Simulation summary

When Mn4FeNi3Ge4 (Imm2, no. 44) is calculated with DFT-PBEsol, the density is 8.626 g/cm3, the mean nearest-neighbor separation is 2.390 angstrom, the a is 4.018 angstrom, the b is 10.21 angstrom, the c-axis lattice parameter is 6.964 angstrom and the avg. distance from Fe to its 11 NNs is 2.526 angstrom. We ran r2SCAN+D3(BJ) on Nb4SeS7 (P3m1, no. 156) and found that its density is 4.744 g/cm3, its mean nearest-neighbor separation is 2.481 angstrom, its a is 6.770 angstrom, its c-axis lattice parameter is 5.953 angstrom, its avg. distance from Se to its 3 NNs is 2.599 angstrom and its avg. distance from S to its 3 NNs is 2.473 angstrom. When Au2Cl3F (C2, no. 5) is calculated with rVV10, the density is 6.228 g/cm3, the mean nearest-neighbor separation is 2.292 angstrom, the avg. distance from F to its 2 NNs is 2.140 angstrom and the avg. distance from Cl to its 2 NNs is 2.445 angstrom. When Fe2RuCo5Ni2 (Cm, no. 8) is calculated with DFT-PBEsol, the density is 9.616 g/cm3, the mean nearest-neighbor separation is 2.436 angstrom, the a is 15.21 angstrom, the b is 2.496 angstrom, the c-axis lattice parameter is 5.885 angstrom and the conventional unit-cell parameter β is 105.0 °. When AlInB4SbAs5 (Cm, no. 8) is calculated with DFT-PBEsol, the density is 5.332 g/cm3, the mean nearest-neighbor separation is 2.167 angstrom, the a is 13.45 angstrom, the b is 3.554 angstrom, the c-axis lattice parameter is 9.209 angstrom and the conventional unit-cell parameter β is 105.3 °. We ran DFT-r2SCAN on LaYPo2 (P4/mmm, no. 123) and found that its density is 7.792 g/cm3, its mean nearest-neighbor separation is 3.252 angstrom, its avg. distance from La to its 6 NNs is 3.252 angstrom and its avg. distance from Y to its 6 NNs is 3.252 angstrom. We ran DFT-r2SCAN on Tl2VCl6 (Fm-3m) and found that its density is 4.832 g/cm3, its mean nearest-neighbor separation is 2.563 angstrom, its a is 9.741 angstrom and its mean nearest-neighbour (NN) separation for chlorine is 2.310 angstrom. When PtPdGe2 (Pmn21) is calculated with DFT-r2SCAN, the density is 11.39 g/cm3, the mean nearest-neighbor separation is 2.486 angstrom, the a is 3.655 angstrom, the b is 5.762 angstrom, the c-axis lattice parameter is 6.188 angstrom and the avg. distance from Pt to its 10 NNs is 2.743 angstrom. When Ca2SiGeO6 (Fm-3m, no. 225) is calculated with DFT-HSE06, the density is 4.736 g/cm3, the mean nearest-neighbor separation is 1.949 angstrom, the a is 7.295 angstrom, the avg. distance from Si to its 6 NNs is 1.780 angstrom and the avg. distance from Ge to its 6 NNs is 1.868 angstrom. We ran DFT-PBEsol on PdPt5Cu4 (P2/m) and found that its density is 16.21 g/cm3, its mean nearest-neighbor separation is 2.580 angstrom, its a is 4.682 angstrom, its b is 2.696 angstrom, its c-axis lattice parameter is 10.96 angstrom and its conventional unit-cell parameter β is 98.33 °. When LaAsTe (Pnma, no. 62) is calculated with DFT-HSE06, the density is 6.672 g/cm3, the mean nearest-neighbor separation is 2.995 angstrom, the a is 7.874 angstrom, the b is 4.168 angstrom, the c-axis lattice parameter is 10.36 angstrom and the avg. distance from La to its 9 NNs is 3.253 angstrom. As measured, it has a = 7.835, b = 4.172, c = 10.299 Å (153 K, on the paper's own axes). We ran DFT-r2SCAN on Ca4Ag16BiSb3 (P-43m) and found that its density is 8.061 g/cm3, its mean nearest-neighbor separation is 2.968 angstrom, its a is 7.973 angstrom, its avg. distance from Bi to its 16 NNs is 3.352 angstrom and its avg. distance from Sb to its 16 NNs is 3.340 angstrom.